First-principles data

[DFT (r2SCAN)] trigonal ZnCoNaH6 [P3m1, No. 156]: ΔE_f = -0.12 eV atom⁻¹
[evGW0 from PBE] trigonal IrCaRbH6 [P3m1, No. 156]: minimum vertical QP gap in eigenvalue-only self-consistent GW with fixed W (evGW0) = 5.67 eV
[GW (G0W0 from r2SCAN)] tetragonal AlInF4 [P4/mmm, No. 123], start: r²SCAN: calculated bandgap energy = 5.69 eV
[r2SCAN+rVV10] monoclinic Sb2SiS3F4 [C2, No. 5]: volume per atom = 24.9 Å^3/atom
[DFT (r2SCAN)] rhombohedral InPbS2 [R-3m, No. 166]: total magnetic moment per atom = 0.00 Bohr magnetons per atom
[hybrid DFT (HSE06)] InSn2Cl5 [I4/mcm]: calculated bandgap energy = 3.71 eV
[r2SCAN, of the electrons alone, at long wavelengths] orthorhombic AgC4N3 [Ima2, No. 46]: refractive index (RI) = 1.797, optical birefringence = 0.321
[DFT (r2SCAN)] TiVGe [I4/mmm]: rigidity modulus = 66 GPa, E-modulus = 175 GPa
[r2SCAN with independent particles and HSE06's gap, at 589 nm] GeS2 [Cmc21], gap: HSE06, wavelength: 589, thickness: 500: refractive index n at 589 nm (below the direct band gap) = 2.42, refractive-index anisotropy Δn at 589 nm (when below the direct energy gap) = 0.046
[r2SCAN+U] trigonal MoAlScO6 [P321, No. 150]: rigidity modulus = 91 GPa, E-modulus = 236 GPa
[the Bethe-Salpeter equation (on r2SCAN's bands)] orthorhombic BeOHF [Pna21, No. 33], gap: G0W0: E_b^BSE (lowest singlet exciton) = 1.611 eV, energy offset ΔE of the lowest optically bright exciton from the lowest singlet state = 10 meV, energy of the first non-dark singlet exciton relative to the lowest singlet = 10 meV, first bright exciton's total oscillator strength = 2.21 per nm³, lowest bright exciton oscillator strength for optimally polarised light = 6.6 per nm³, singlet–triplet energy gap ΔE_ST = 373.5 meV
[DFT (r2SCAN)] monoclinic Sb2O5 [C2/c, No. 15]: off-diagonal share of the lattice thermal conductivity at 300 K from r2SCAN Boltzmann transport = 2 %, maximum-to-minimum directional phonon thermal conductivity ratio at 300 K from the r²SCAN functional = 1.4, smallest principal value of the lattice thermal conductivity tensor at 300 K calculated with the r²SCAN functional = 13.92 W/m·K, average frequency-normalised phonon broadening at 300 K at the r2SCAN level = 1.1 %, maximum directional lattice thermal conductivity at 300 K from the Boltzmann transport equation with r2SCAN = 19.62 W/m·K, phonon MFP at 50% of cumulative κ_L at 300 K from the Boltzmann transport equation with r2SCAN = 75.7 nm
[DFT (r2SCAN)] orthorhombic AgNa2RbO2 [Pnnm, No. 58]: volume per atom = 18.9 Å^3/atom
[DFT (PBE)] orthorhombic AlAgTe2 [Pmc21, No. 26]: ΔE_f = -0.34 eV atom⁻¹
[isotropic Eliashberg theory in PBEsol] ThCr2Si2-type Ir2YSi2: isotropic Migdal–Eliashberg critical temperature = 0.0 K; vs experimental value: Ir2YSi2 (P4/nmm): superconducting temperature = 2.52 K (by heat capacity, on a polycrystal)
[DFT (r2SCAN)] tetragonal Bi2Pd: density = 11.50 g/cm^3, formation energy with respect to competing phases = 63 meV/atom, cohesive energy of the solid = 3.04 eV atom⁻¹, electronic density of states at the Fermi level N(E_F) = 0.43 per eV per atom; vs experimental value: density = 11.87 g/cm³ (β, X-ray density)
[r2SCAN, of the electrons alone, at long wavelengths] tetragonal PaLuO4 [I41/amd, No. 141]: refractive index (RI) = 2.257, optical birefringence = 0.045
[DFT (r2SCAN)] monoclinic NaRbSiO3 [P21, No. 4] (remark: without LO-TO splitting): highest-frequency Γ mode without LO–TO splitting = 1038 1/cm
[DFT (r2SCAN)] orthorhombic SnCa3S4 [Pmmm, No. 47]: conduction-band effective mass = 0.45 m0
[DFT (PBEsol)] hexagonal GaPdMg2 [P63/mmc, No. 194], wavelength: 633, thickness: 10: color coordinate b* = 4, chroma in the L*a*b* color space = 7, solar-weighted absorptance of a planar surface = 35 %, T_vis (daylight, 10 nm thick film) = 26 %, energy width of the hyperbolic regime = 0.42 eV, absolute reflectance anisotropy between polarizations at 633 nm = 6 points
[DD-r2SCANH with spin-orbit coupling] orthorhombic InK3P2 [Ibam, No. 72]: DD-r²SCANH E_g(min. direct) − E_g(fundamental) = 0.02 eV
[anisotropic Eliashberg theory in PBEsol] La4Lu [Immm]: T_c (aniso. Eliashberg) = 8.4 K
[r2SCAN, for the best-conducting or the mean polarisation] tetragonal Ni2LuSi2 [I4/mmm, No. 139] (remark: above a zero of ε1 at 2.33 eV that is too damped to count): lowest plasmon energy for the most conductive or the average polarisation = 17.49 eV
[DFT (r2SCAN)] monoclinic KNaI2O6 [Pc, No. 7]: total magnetic moment per atom = 0.00 Bohr magnetons per atom
[PET-OMAD, Reuss's bound at 300 K, on a structure that the potential relaxed and DFT didn't] trigonal Zn2Cu3Li [P-3m1, No. 164]: MLFF Reuss bound on the bulk modulus at T = 300 K = 92.1 GPa
[DFT (r2SCAN)] NaBa2AuO4 [P4/mmm]: volume per atom = 16.8 Å^3/atom
[r2SCAN+rVV10] CsAuF6 [R-3]: total magnetic moment per atom = 0.00 Bohr magnetons per atom
[hybrid DFT (HSE06)] CsCl-type RbI [Pm-3m]: calculated bandgap energy = 4.56 eV; vs experimental value: RbI (Fm-3m): band gap = 6.2 eV (at an uncertain temperature)
[Boltzmann equation in PET-MAD, on a structure that the potential relaxed and DFT didn't] orthorhombic SrB2Se4 [Cccm, No. 66], temperature: 300, grain: 50: mean phonon thermal conductivity κ_ph at 300 K from the Peierls-Boltzmann equation with a learned interatomic potential = 3.95 W/m·K, phonon thermal conductivity in the direction of highest conductivity at 300 K from Boltzmann transport calculations with an ML potential = 7.31 W/m·K, lowest principal lattice thermal conductivity (LTC) at 300 K from a phonon BTE calculation with a machine learning potential (MLP) = 2.13 W/m·K, κ_ph anisotropy ratio (max/min, 300 K, MLFF + BTE) = 3.44, MLIP-BTE average κ_lat at 300 K with no isotope scattering = 4.23 W/m·K, average phonon linewidth-to-frequency ratio at 300 K from the Boltzmann transport equation with a machine-learned interatomic potential = 1.3 %
[r2SCAN+rVV10] PbIBr [Pnma] (remark: without LO-TO splitting): highest-frequency Γ mode without LO–TO splitting = 133 1/cm
[hybrid DFT (HSE06)] triclinic NiY6I10 [P-1, No. 2]: calculated bandgap energy = 0.87 eV
[DFT (r2SCAN)] BaSrBi2 [Pmma]: energy width of the hyperbolic regime = 2.42 eV, chroma in the L*a*b* color space = 5, L* colour parameter = 71, a* (+ red, − green) = -4, color coordinate b* = 4, minimum plasma energy over polarizations = 0.78 eV